CdHgSe2 (space group P-4m2) was studied in PBE, where its cell volume per atom equals 30.2 A^3/atom.
ordered Hf₀.₅Ti₀.₅O₂ (space group Pmmn) was studied in MACE-MPA-0 (machine-learned potential), where its cell volume per atom equals 10.8 A^3/atom.
ZrTiPd₂Si₄ (space group Pm) (-1% biaxial strain in the (100) plane) was studied in r2SCAN, where its cell volume per atom equals 15.6 A^3/atom.
KCoNiIn₉ (space group P-6m2) (+2.4% biaxial strain in the (10-10) plane) was studied in PBE, where its cell volume per atom equals 25.4 A^3/atom.
Na₅InSe₂S₂ (space group P2₁) (+0.5% uniaxial strain along [001]) was studied in PBEsol, where its cell volume per atom equals 24.5 A^3/atom.
Within PET-MAD-S 1.6 (machine-learned potential), Cd₃Zn₃S₄Se₂ (space group P3m1) (-1% biaxial strain in the (0001) plane) is found to have a cell volume per atom of 23.1 A^3/atom.
Within PBE+D3(BJ), TaWS4 (space group P-6m2) is found to have a cell volume per atom of 18.1 A^3/atom.
ordered Ga₀.₇₅Al₀.₂₅P (space group Cm) was studied in PET-MAD-S 1.6 (machine-learned potential), where its cell volume per atom equals 20.3 A^3/atom.
Within PET-OMAD-S (machine-learned potential), ordered Hf₁.₅Ti₁.₅C₂ (space group P3m1) (at 8 GPa) is found to have a cell volume per atom of 13.0 A^3/atom.
Within PBEsol, GeC3O8 (space group C2) (+1% uniaxial strain along [100]) is found to have a cell volume per atom of 8.9 A^3/atom.
Fe2P-type Pd₂Ge (+4.5% biaxial strain in the (10-10) plane) was studied in PBEsol, where its cell volume per atom equals 15.2 A^3/atom.
NaLiNb2O6 (space group R3) (-0.8% biaxial strain in the (0001) plane) was studied in PET-OMAD-S+D3(BJ) (machine-learned potential), where its cell volume per atom equals 11.4 A^3/atom.
Within MACE-MPA-0 (machine-learned potential), CaHgGeSe3 (space group P-6) is found to have a cell volume per atom of 32.9 A^3/atom.
Within PET-OMat-S+D3(BJ) (machine-learned potential), ordered ZnS₀.₆Se₀.₄ (space group R3m) is found to have a cell volume per atom of 20.7 A^3/atom.
K₃Mn₂O₂F₇ (space group C2/c) was studied in PBE+U, where its cell volume per atom equals 15.6 A^3/atom.
hexagonal lanthanum oxide (at 3 GPa) was studied in LDA, where its cell volume per atom equals 15.5 A^3/atom. Measurements on La2O3 (Ia-3) at ambient pressure find a volume of 18.62 Å³/atom (diffraction).
γ-copper(I) chloride was studied in CHGNet 0.3.0+D3(BJ) (machine-learned potential), where its cell volume per atom equals 18.7 A^3/atom. Measurements on it find a volume of 19.90 Å³/atom (diffraction).
ScGaAl2N4 (space group P-42m) was studied in PBE, where its cell volume per atom equals 12.0 A^3/atom.
Rb₂LiGdCl₆ (space group Fm-3m) was studied in PBE+U, where its cell volume per atom equals 29.2 A^3/atom.
MgNbSc2 (space group Pmm2) (at 8 GPa) was studied in PBEsol, where its cell volume per atom equals 19.0 A^3/atom.
Within r2SCAN, In₆AlGaS₈ (space group Amm2) (-1.2% biaxial strain in the (010) plane) is found to have a cell volume per atom of 25.6 A^3/atom.
Within rigid-ion Morse (force field), scandium oxide (space group P-4m2) is found to have a cell volume per atom of 13.8 A^3/atom. When Sc2O3 (Ia-3) is measured, the volume is 11.80 Å³/atom (diffraction).
Within PBE, ScBN₂ (space group P3m1) is found to have a cell volume per atom of 10.1 A^3/atom.
Au4PdIn2Sn (space group Pmm2) was studied in PBE, where its cell volume per atom equals 20.8 A^3/atom.